C6H3ClF5N (P-1): calculated and measured properties

### Volume
| source | value | notes |
|---|---|---|
| r2SCAN+rVV10 | 11.96 Å³/atom | calculated |
| measured | 12.79 Å³/atom | 173 K, diffraction |